First-principles data

Compound  Space group  Case  observed  Theory  Remark  Result
InGa3AlAs5  R3m, no. 160  -  -  optPBE-vdW  -  formation energy per atom -0.34 eV atom⁻¹
Cd2Al2Se5  P-3m1, no. 164  -  -  r2SCAN  doubtful: it includes the strain energy of another functional's geometry  formation energy per atom -0.83 eV atom⁻¹
Li2InGaTe4  I-42m  -  -  OFR2  doubtful  m_e* 0.15 m_e
LaAg2SnGe  I4mm, no. 107  -  -  r2SCAN  -  300 K lattice-scattering resistivity in the basal plane 18.77 μΩ cm; phonon resistivity ρ_ph parallel to c at room temperature 25.20 μΩ cm; dimensionless electron–phonon coupling λ_el-ph 0.298; conduction-electron mean free path at room temperature 12.96 nm
Te3SeO8  C2  -  -  r2SCAN+D3(BJ)-ATM  -  theoretical energy gap 3.36 eV
Ge2SnS2Se4  P3m1, no. 156  -  -  HSE06+D3(BJ)  -  theoretical energy gap 0.56 eV
Tl3TeCl  C2/m, no. 12  -  -  rVV10  -  average volume per atom 35.7 A^3/atom
Na4H4TeS3  P1  -  -  r2SCAN  -  harmonic mean of the directional hole effective masses 1.112 m_e; VRH shear modulus G 10.27 GPa; E_VRH 26.63 GPa; Hill-averaged Poisson ratio 0.297; polycrystalline longitudinal sound velocity 3.832 km s⁻¹
LaAuAl5  P4/mmm, no. 123  -  -  r2SCAN+SOC  -  density of states within about 0.2 eV of the Fermi energy 0.268 states/eV per atom
IrPt  P4/mmm, no. 123  -  -  PBEsol  -  room-temperature resistivity 8.0 μΩ cm
Sr2CrNbO6  C2/m  +2% uniaxial strain along [010]  -  HSE06  not the ground state  softest optical mode frequency at q = 0 (negative if unstable) -36.93 cm⁻¹
delafossite AgInO2  R-3m  +2.4% uniaxial strain along [1-100], other dimensions held  unstrained AgInO2 (3-layer polytype, R-3m): smallest direct gap 3.0 eV (powder, diffuse reflectance)  rMS-RPBEl  -  theoretical minimum direct energy gap 1.064 eV
CdZn4O5  R3m, no. 160  -  -  PBEsol  without LO-TO splitting  highest Γ-point phonon frequency 567 cm⁻¹
Al5P4As  I-4, no. 82  -  -  PBEsol  -  polycrystalline transverse sound velocity 4.091 km s⁻¹; θ_D from elastic constants 491.8 K
rock-salt SrO  -  +1.6% biaxial strain in the (001) plane  unstrained SrO (Fm-3m): highest zone-centre phonon 224.2 cm⁻¹ (TO mode)  r2SCAN+D3(BJ)-ATM  without LO-TO splitting  highest Γ-point phonon frequency 242 cm⁻¹
ScS  P-6m2, no. 187  -  -  MS-B86bl  -  density of states within about 0.2 eV of the Fermi energy 1.333 states/eV per atom; avg. Fermi velocity v_F 2.286 10⁵ m/s
NbFeCoSi  F-43m, no. 216  -  -  BEEF-vdW  -  second-order elastic constant C12 181.0 GPa; second-order elastic constant C44 97.32 GPa; highest spin magnetic moment among all atomic sites 1.127 μ_B; Hill-averaged Poisson ratio 0.341; polycrystalline longitudinal sound velocity 6.435 km s⁻¹; polycrystalline transverse sound velocity 3.159 km s⁻¹
TlF  P4/nmm  at 1.5 GPa  -  HSE06  -  theoretical minimum direct energy gap 3.708 eV
Cu3PSSe3  Cm, no. 8  -  -  TASK  -  m_e* 0.42 m_e
ScIn2N3  P3m1, no. 156  -1% biaxial strain in the (0001) plane  -  DD-RSH-CAM  -  theoretical minimum direct energy gap 1.630 eV
KVCl6  R-3, no. 148  on the lattice of RbVCl6  -  LDA  -  theoretical minimum direct energy gap 0.828 eV
Ba2Cu  Amm2  -  -  HISS  -  density of states within about 0.2 eV of the Fermi energy 0.729 states/eV per atom; avg. Fermi velocity v_F 4.319 10⁵ m/s
CoNi2Cu  P4/mmm, no. 123  on the lattice of CoPt2Cu  -  SevenNet-0 (machine-learned potential)  without LO-TO splitting  highest Γ-point phonon frequency 162 cm⁻¹
r-BN  R3m  at 1 GPa  BN (r-BN, R3m) at ambient pressure: a = 2.504, c = 10.01 Å; BN (rhombohedral, R3m) at ambient pressure: density 2.25 g/cm³  r2SCAN+rVV10  -  unit cell dimension a 2.500 Å; c lattice constant 9.474 Å; calculated density 2.411 g/cm³; average nearest-neighbour interatomic distance 1.443 Å; shortest B–X distance (X in the first shell) 1.443 Å; first-shell B bond distance (max.) 1.443 Å